When Sn$_7$Ge$_{15}$IrO$_{44}$(PO$_4$) in P1 is calculated with r²SCANh, the volume is 13.0 Å³ per atom. We ran vdW-DF-cx on 2H-tin(IV) sulfide in P$\bar{3}$m1 and found that its volume is 22.7 Å³ per atom. When Eu6Cl3F11 in Pm is calculated with r2SCAN, the volume is 17.4 Å³ per atom. We ran r2SCAN on KPd$_4$Se$_2$Cl$_4$ in P$\bar{4}$2m and found that its volume is 24.3 Å³ per atom. When Y$_4$Rh$_3$Pt$_9$ in I4/mmm is calculated with r2SCAN, the volume is 16.9 Å³ per atom. We ran r²SCAN+U on Si$_3$O$_5$ in P1 and found that its volume is 13.1 Å³ per atom. When Al$_7$Cr$_3$Te$_{14}$ in R$\bar{3}$ is calculated with r²SCAN+rVV10, the volume is 30.1 Å³ per atom. When Tl2TeO3 in P21/c is calculated with r2SCAN, the volume is 21.5 Å³ per atom. In the lab, Tl2TeO3 (Pban) shows a volume of 20.07 Å³/atom (diffraction).